## SiC (space group C2/m, monoclinic), uniaxial strain ∥ [100]: -1.2%
GFN1-xTB (tight binding) results
remark: without LO-TO splitting
highest zone-center phonon frequency: 882 cm-1
experimental value: unstrained SiC (3-layer polytype, F-43m): highest zone-centre phonon 795 cm⁻¹ (Raman)

## Hf3SnO8 (space group P-43m), on the lattice of Hf3GeO8
HSE results
calculated smallest direct gap: 6.096 eV